DFT results

PtNi3Al4 intermetallic (space group #123), sheared by +5.4% between the [001] and [110] axes by r²SCAN => computed bandgap energy 0.0 eV
titanium indium aluminum oxide (Ti4InAlO2) (space group #187) by LDA => computed bandgap energy 0.0 eV
SnSi2O6 (space group #21) by HSE06@PBE => computed bandgap energy 5.2 eV
BTiN2Cl (space group #119), keeping the BZrN2Cl lattice by GW (G0W0 from PBE) => computed bandgap energy 2.0 eV
wurtzite InSb (space group P63mc) by r²SCAN (remark: doubtful: so small a gap may close between the k-points) => computed bandgap energy 0.0 eV; vs expt.: InSb (zincblende, F-43m): band gap = 0.18 eV (298 K)
lanthanum scandium fluoride (LaScF6) (space group #10) by PBE0 => computed bandgap energy 8.0 eV
lead hafnium titanium oxide (Pb3HfTi2O9) (space group #65), P = 2 GPa by r²SCAN => computed bandgap energy 2.5 eV
B1 lithium chloride, +1.5% (110) biaxial strain by B3LYP+D3(BJ) => computed bandgap energy 8.2 eV; vs expt.: unstrained LiCl (NaCl structure, Fm-3m): band gap = 9.4 eV
CSi3 (space group #156) by PW91 => computed bandgap energy 0.0 eV
Hf4Zr4C3N5 (space group #8), sheared by +5.4% between the [100] and [010] axes by vdW-DF-C09 => computed bandgap energy 0.0 eV
WMo3SSe7, two-dimensional structure by HSE06@PBE => computed bandgap energy 2.0 eV
wurtzite germanium carbide (space group #186) by revPBE => computed bandgap energy 2.4 eV
lead bismuth telluride (PbBi2Te4) (space group #119), P = 3 GPa by GGA-PBE => computed bandgap energy 0.0 eV; vs expt.: PbBi2Te4 (phase not stated) at ambient pressure: band gap = 0.2 eV (approximate)
hexagonal lithium iodide by GW (G0W0 from PBE) => computed bandgap energy 6.6 eV; vs expt.: LiI (P63mc): optical gap = 6.12 eV (film, exciton spectrum)
ScIn2GaO6 (space group R3), +3% biaxial strain in the (10-10) plane by GGA-PBE => computed bandgap energy 2.1 eV
TiMn2 intermetallic (space group #194), keeping the HfMn2 lattice by GGA-PBEsol => computed bandgap energy 0.0 eV
famatinite Ga0.75Al0.25As, uniaxial ε_[100] = +3%, ε_⊥ = 0 by HSE06@PBE => computed bandgap energy 1.2 eV; vs expt.: Ga0.75Al0.25As (alloy, F-43m): band gap = 1.81 eV (film, 300 K, direct, reflectivity)
BiSb3SeTe5 (space group #8), -3% (100) biaxial strain by PBE+D3(BJ) => computed bandgap energy 0.0 eV
Pb2ZrTiO6 (space group I4mm), +2% biaxial strain in the (001) plane by LDA => computed bandgap energy 2.1 eV
Ti2CO6 (space group #21) by GLLB-SC => computed bandgap energy 5.3 eV
scandium indium gallium oxide (ScInGa2O6) (space group #156), P = 6 GPa by r²SCAN => computed bandgap energy 2.8 eV
LaYGa2O6 (space group P4/mmm), at 12 GPa by GW (G0W0 from PBEsol) => computed bandgap energy 4.5 eV
NaCl-type sodium hydride, -1% (001) biaxial strain by AM05 => computed bandgap energy 3.7 eV
tellurium(I) iodide (TeI), two-dimensional structure, biaxially strained in plane by -0.75% by r²SCAN => computed bandgap energy 1.1 eV